{"compound": "trigonal ZnMgO2", "space_group": "#156", "system": "neutral O vacancy (VO) (site 5 of 6), 36-atom supercell, referenced to the pure elements", "method": "SevenNet-0 (machine-learned potential)", "E_form [eV]": 6.1}
{"compound": "orthorhombic ZnGeN2", "space_group": "Pna21", "system": "(100) surface, 5.4 Å film", "method": "GGA-PBEsol", "average distance from each atom to its closest neighbor [angstrom]": 1.802, "height difference between the highest and lowest nuclei in the film [angstrom]": 3.864, "min. internuclear distance [angstrom]": 1.763}
{"compound": "cubic BiLi3", "space_group": "#225", "system": "Ca at the Li position (CaLi) (next to 4 Bi and 4 Li), 1 of 24 replaced", "method": "PBE+D3(BJ)", "remark": "doubtful", "total spin magnetic moment of the cell [μB]": 0.000, "maximum local spin moment [μB]": 0.000}
{"compound": "hexagonal La2O3", "space_group": "P-3m1", "system": "(0001) surface, 6.0 Å film", "method": "GGA-PBE", "ionization energy [eV]": 5.5}
{"compound": "tetragonal SnCuO2", "space_group": "#99", "system": "isolated sheet, 2L", "method": "rev-vdW-DF2", "remark": "doubtful", "N(E) within ~0.2 eV of EF [states/eV per atom]": 0.279}
{"compound": "orthorhombic PdCoFe2(001)", "space_group": "#63", "system": "4.0 Å thick", "method": "GGA-PBEsol", "electron work function [eV]": 4.8}
{"compound": "Sn", "space_group": "Fm-3m", "system": "(111) surface, 8.4 Å film", "method": "WC", "remark": "doubtful: it includes the strain energy of another functional's geometry", "specific surface energy [J/m²]": 0.4, "lab value": "Sn (I41/amd): mean surface energy = 0.69 J/m²"}
{"compound": "monoclinic SrSiN2(010)", "space_group": "#14", "system": "10.9 Å thick", "method": "SCAN", "ionization energy [eV]": 3.8}
{"compound": "monoclinic Sb8S6Te5Se", "space_group": "#6", "method": "MACE-MPA-0+D3(BJ) (machine-learned potential)", "cell volume per atom [A^3/atom]": 29}
{"compound": "rhombohedral InAlO3", "space_group": "#161", "method": "r2SCAN meta-GGA", "unit cell dimension a [angstrom]": 5.145, "length of lattice vector c [angstrom]": 13.32, "mass per unit volume [g cm⁻³]": 6.193, "average distance from each atom to its closest neighbor [angstrom]": 1.930, "min. internuclear distance [angstrom]": 1.887}
{"compound": "Y2Sc5N7", "space_group": "C2/m", "method": "GGA-PBEsol", "formation energy [eV atom⁻¹]": -2.0}
{"compound": "wurtzite GaP", "space_group": "P63mc", "system": "(11-20) surface, 15.3 Å film", "method": "RPBE+D3", "theoretical smallest valence-to-conduction band gap at the same k-point [eV]": 1.808, "lab value": "GaP (P63mc): band gap = 2.19 eV (nanostructure, film, 10 K, photoluminescence excitation)"}